1. AuHf$_{2}$ (I4/mmm): PET-OMATPES (a learned potential that was trained on r²SCAN), at its own relaxed structure and not DFT's volume 20 Å³/atom; vs experimental value: volume = 20.19 Å³/atom (diffraction)
2. C15 Al$_{2}$Ca (Fd-3m): PBE+D3 formation energy -0.3 eV/atom; vs experimental value: formation enthalpy = -100 kJ/mol